Calculated properties

When trigonal Se is calculated with PBEsol+SOC, the calculated minimum vertical band gap is 0.287 eV. Measurements on it find a smallest direct gap of 1.95 eV (at an unstated temperature). When Mg4CdHgTe6 in P1 is calculated with PBEsol, the calculated minimum vertical band gap is 1.424 eV.